Calculated properties

## Pd2Ni3, (100) film, about 7 Å thick ({211} on the underlying cubic axes), with In for the outermost Pd
PBE results
work function φ: 4.21 eV

## rhombohedral NiAgAl₂(112̄0) surface [R3m], 7.1 Å slab
r2SCAN results
work function φ: 4.17 eV

## cubic ReSTe(0 0 1) surface [F4̄3m], 15.2 Å slab
r2SCAN results
work function φ: 4.81 eV

## Ni₂In₃, (0001) slab, thickness ≈ 10 Å
PBEsol results
work function φ: 4.17 eV

## monoclinic SbTaSe₄ [Cm], two-dimensional (2D) nanosheet, N = 2 layers
PBE+D3(BJ) results
work function φ: 5.37 eV

## trigonal ZrSeTe [P3m1], two-dimensional (2D) nanosheet, N = 2 layers
PBE+D3(BJ) results
remark: doubtful
work function φ: 4.87 eV

## rock-salt indium phosphide(1 1 0) surface, 5.9 Å slab
rev-vdW-DF2 results
work function φ: 4.89 eV
measured: InP (F-43m): work function 4.65 eV ((110) face)

## C14 HfAl2 [P63/mmc], (10-10) surface, 4.5 Å film
r2SCAN+D3(BJ) results
work function φ: 3.88 eV